We ran PBEsol on tetragonal CuIr2Ti (I4/mmm, No. 139) and found that its lowest optical-branch frequency at the BZ center (negative for an imaginary mode) is 114.2 cm-1, its phonon-limited basal-plane resistivity at 300 K is 21.98 μΩ cm, its 300 K lattice-scattering resistivity along c is 20.91 μΩ cm, its e-ph coupling constant is 0.585 and its electron mean free path λ (300 K) is 4.119 nm.
When TaNbN2 (P-62m) is calculated with PBEsol, the lowest optical-branch frequency at the BZ center (negative for an imaginary mode) is 168.7 cm-1.
We ran PBEsol on rhombohedral ordered Ga0.8Al0.2As0.6Sb0.4 (R3m, No. 160) and found that its ΔHf is -0.23 eV per atom.
When trigonal Pt3TeSe5 (P3m1, No. 156) is calculated with HSE06+D3(BJ), the calculated electronic band gap is 0.00 eV.
We ran PET-MAD-S 1.6 (machine-learned potential) on orthorhombic MoNb2Sc (Immm, No. 71) (remark: without LO-TO splitting) and found that its ω_max(Γ) is 268 cm-1.
We ran PBEsol on cubic HgO2 (Pa-3, No. 205) and found that its atomic volume is 13.8 Å³/atom. In experiments on HgO2 (Pbca), the volume is 14.62 Å³/atom (diffraction).
When IrSnSe4 (C2/m) (+1.6% biaxial strain in the (100) plane, other dimensions held) is calculated with rVV10, the electronic density of states near the Fermi level (within about 0.2 eV) is 0.706 states/eV per atom, the elastic strain energy is 5.603 meV per atom and the mean in-plane stress σ∥ (positive = tensile) is 2.220 GPa.
When tetragonal PbAlFe2Mn4 (I4/mmm, No. 139) is calculated with PBEsol+SOC, the electronic density of states near the Fermi level (within about 0.4 eV) is 0.981 states/eV per atom, the largest single-site spin moment (m_max) is 2.200 Bohr magnetons, the maximum on-site orbital magnetic moment (absolute value) is 0.051 Bohr magnetons and the mixing energy relative to Mn2FePb and Mn2FeAl in the P4/mmm structure is 65.03 meV per atom.